Calculated properties

| Compound | Space group | Case | Functional | Remark | Theoretical band gap [eV] | expt. |
|---|---|---|---|---|---|---|
| trigonal Ba₂HfSe₆Sn | P-3m1, No. 164 | - | PBE | - | 0.00 | - |
| rhombohedral ordered Ge₁.₅Sn₁.₅N₄ | R-3m, No. 166 | biaxial ε∥ = +2%, (11-20) plane | HSE06@PBE | - | 1.34 | - |
| trigonal SnO₂ (tin dioxide) | P3₂21, No. 154 | - | LAK | - | 2.40 | SnO2 (tetragonal, P42/mnm): band gap 3.6 eV |
| orthorhombic Si₄Ti₂VZr | Pmmm, No. 47 | pressure: 5 GPa | r2SCAN | - | 0.00 | - |
| trigonal Hg₂MgSTe₂ | P3m1, No. 156 | - | r2SCAN | - | 0.00 | - |
| tetragonal AsCo₂KSb | I4mm, No. 107 | uniaxially strained by -0.75% along [001] | PBEsol | - | 0.00 | - |
| orthorhombic NbRe₅ | Cmmm, No. 65 | - | r2SCAN | - | 0.00 | - |
| hexagonal C₂SiW | P6₃mc, No. 186 | biaxial ε∥ = -2%, (11-20) plane | PBE | - | 0.00 | - |
| trigonal CN₂NbTi₂ | P3m1, No. 156 | - | SCAN | - | 0.00 | - |
| h-tungsten trioxide | P6/mmm, No. 191 | - | r2SCAN | - | 0.95 | WO3 (hexagonal, P6/mmm): band gap 2.74 eV (nanostructure, UV-vis diffuse reflectance) |
| cubic B₃GaP₄ | P-43m, No. 215 | P-42m configuration | HSE06@PBE | - | 1.11 | - |
| orthorhombic LaN₄Y₃ | Cmmm, No. 65 | - | PBEsol | doubtful: the gap is so narrow that the bands may be crossed or inverted | 0.06 | - |
| monoclinic Al₂BiSb | Pm, No. 6 | Pm-type order, 44% pairs of dissimilar atoms | SCAN | - | 0.70 | - |
| cubic HfOS (hafnium oxysulfide) | P2₁3, No. 198 | biaxial ε∥ = +0.75%, (001) plane | PBE0@PBE | - | 4.73 | - |
| B4N3P | P-6m2 | - | r2SCAN+D3(BJ) | - | 0.23 | - |
| trigonal AlGa₂P₃ | P3m1, No. 156 | - | rSCAN | - | 1.89 | - |
| rhombohedral HfO₆Sc₂Sr | R32, No. 155 | - | PBE0 | - | 5.20 | - |
| tetragonal AlGa₂In₂N₅ | I-4m2, No. 119 | - | HSE06@PBE | - | 1.54 | - |
| tetragonal FeNO₂Sr | P4/mmm, No. 123 | biaxial ε∥ = +2%, (001) plane | PBE | - | 0.00 | - |
| Ga3AlN4 | P-43m | -1% uniaxial strain along [111] | optB88-vdW | - | 2.39 | Ga3AlN4 (alloy, P63mc): band gap 3.95 eV (film, 106 nm, 300 K, spectroscopic ellipsometry) |
| trigonal NbS₂Se₂W | P3m1, No. 156 | biaxial ε∥ = +2%, (0001) plane | GFN1-xTB (tight binding) | - | 0.00 | - |
| Al3P2As | P3m1 | -0.8% biaxial strain in the (0001) plane | PBE+D3(BJ) | - | 1.31 | - |
| monoclinic Mo₄SSeTe₆ | Pm, No. 6 | uniaxially strained by -0.5% along [010] | r2SCAN+D3(BJ) | - | 0.49 | - |
| rhombohedral Ba₂OTe | R-3m, No. 166 | - | HSE06@PBE | - | 1.83 | Ba2OTe (P4/nmm): optical gap 2.93 eV (for light polarised perpendicular to c, at an unstated temperature, by optical absorption, on a thin flake of a single crystal) |